First-principles data

Crystal & Space group & System & experiment & Functional & Remark & Volume [Å³/atom] \\
\hline
1T-NbTe2 & P-3m1 & - & NbTe2 (C2/m): volume 26.20 Å³/atom (diffraction) & PET-OMAD-S (machine-learned potential) & - & 25.6 \\
rubidium bismuth sulfide (RbBiS$_2$) & R-3m & - & - & PET-OMAD-S (machine-learned potential) & - & 28.0 \\
SrCuP & P63/mmc & - & - & GGA-PBEsol & - & 20.2 \\
zinc blende gallium monoarsenide & - & at 2 GPa & GaAs (F-43m) at ambient pressure: volume 22.59 Å³/atom (diffraction) & GGA-PBE & - & 23.0 \\
dyscrasite (Ag$_3$Sb) & Pmm2 & - & volume 18.69 Å³/atom (diffraction) & PET-MAD-S 1.6 (machine-learned potential) & - & 19.8 \\
scandium yttrium aluminum nitride (ScYAlN$_3$) & P3m1 & - & - & LDA & - & 10.9 \\
Ag2CuIn & I-4m2 & - & - & GGA-PBEsol & - & 16.4 \\
stishovite (SiO2) & P42/mnm & at 8 GPa & SiO2 (P42/mnm) at ambient pressure: volume 7.79 Å³/atom (diffraction) & LDA & - & 7.5 \\
HfV$_3$CN$_3$ & P4mm & - & - & GFN1-xTB (tight binding) & - & 8.9 \\
cubic rhenium(VI) oxide & - & at 10 GPa & ReO3 (Pm-3m) at ambient pressure: volume 13.02 Å³/atom (diffraction) & SevenNet-0 (machine-learned potential) & - & 13.1 \\
gallium scandium indium nitride (GaScIn$_2$N$_4$) & R-3m & - & - & LDA & - & 11.1 \\
α-aluminium & - & +0.5% biaxial strain in the (110) plane & unstrained Al (Fm-3m): volume 16.41 Å³/atom (diffraction) & GGA-PBEsol & doubtful: the k-mesh, or the interpolation on it, may be too coarse & 16.2 \\